First-principles data

| Formula | Symmetry | System | observed | Theory | Remark | Result |
|---|---|---|---|---|---|---|
| MnPd2Sn | Fm-3m | - | ordered moment 4.23 μB (for Mn, magnetic and neutron diffraction study) | PBEsol | - | density of states within about 0.2 eV of the Fermi level 0.463 states/eV per atom; mean Fermi velocity 6.384 10⁵ m/s; spin polarisation near the Fermi level -18.63 %; largest spin moment on one atom 3.945 μB |
| delta-molybdenum mononitride | P63mc | Ag atom occupying a Mo lattice site (site 1 of 2), 1 of 16 replaced | - | OFR2 | - | density of states within about 0.4 eV of the Fermi level 0.426 states/eV per atom |
| (100)-oriented ZrNbGa surface | I4/mmm | 7.6 Å thick film | - | PBEsol | - | surface energy 2.28 J/m2 |
| Mn2CoGe | P4/mmm | neutral N interstitial, 32-atom cell | - | r2SCAN | - | density of states within about 0.4 eV of the Fermi level 0.608 states/eV per atom; spin polarisation near the Fermi level -22.72 %; net spin moment of the cell 52.13 μB; largest spin moment on one atom 2.957 μB |
| half-Heusler TiRhSb | - | Sc atom occupying a Ti lattice site, 1 of 8 replaced | - | RS-DDH | doubtful | net spin moment of the cell 0.249 μB; largest spin moment on one atom 0.029 μB |
| Ba5Ga2Sb | Fmmm | - | - | HISS | - | density of states within about 0.4 eV of the Fermi level 0.728 states/eV per atom |
| chalcopyrite AgAlSe2 | I-42d | S substituting for Se, 1 in 16 | undoped AgAlSe2 (I-42d): band gap 2.55 eV | PBEsol | - | calculated widest gap near the Fermi level 1.120 eV; calculated gap between filled and empty levels 1.120 eV |
| CaMg5Cu2 | Immm | - | - | PBEsol | - | energy of formation -0.05 eV/atom |
| Fe3Ir | R-3m | - | - | PBEsol | - | longitudinal speed of sound in a polycrystal 5.359 km/s; transverse speed of sound in a polycrystal 2.769 km/s; elastic Debye temperature 399.8 K |
| (110)-oriented Rh3Pt surface | P4/mmm | 7.6 Å thick film | - | LDA | doubtful: it includes the strain energy of another functional's geometry | surface energy 2.91 J/m2 |
| V4ZnC2S | P-6m2 | (11-20) surface, 7.5 Å film | - | N12 | - | density of states within about 0.2 eV of the Fermi level 0.874 states/eV per atom |
| (11-20)-oriented Ag4Al3 surface | R-3m | 5.8 Å thick film | - | LDA | - | surface energy 1.36 J/m2 |